Simulation summary

Within PBE0, C15 Al$_{2}$Y is found to have a stiffness matrix element C33 of 193 GPa, a stiffness matrix element C44 of 69.1 GPa and a stiffness matrix element C66 of 69.1 GPa. Within DFT (r2SCAN), hexagonal La2O3 (space group P-3m1) is found to have a stiffness matrix element C33 of 134 GPa, a stiffness matrix element C44 of 63.8 GPa and a stiffness matrix element C66 of 42.6 GPa. C15 Al$_{2}$Gd was studied in r2SCAN0, where its stiffness matrix element C33 equals 186 GPa, its stiffness matrix element C44 equals 64.1 GPa and its stiffness matrix element C66 equals 64.1 GPa. Experimentally, it has a C44 of 64.61 GPa (4 K, measured elastic constants). Within rVV10, cubic BAs (space group F$\bar{4}$3m) is found to have a stiffness matrix element C33 of 259 GPa, a stiffness matrix element C44 of 142 GPa and a stiffness matrix element C66 of 142 GPa. Measurements on it find a C44 of 149 GPa (zinc blende, single crystal, 300 K, picosecond ultrasonics with literature bulk modulus).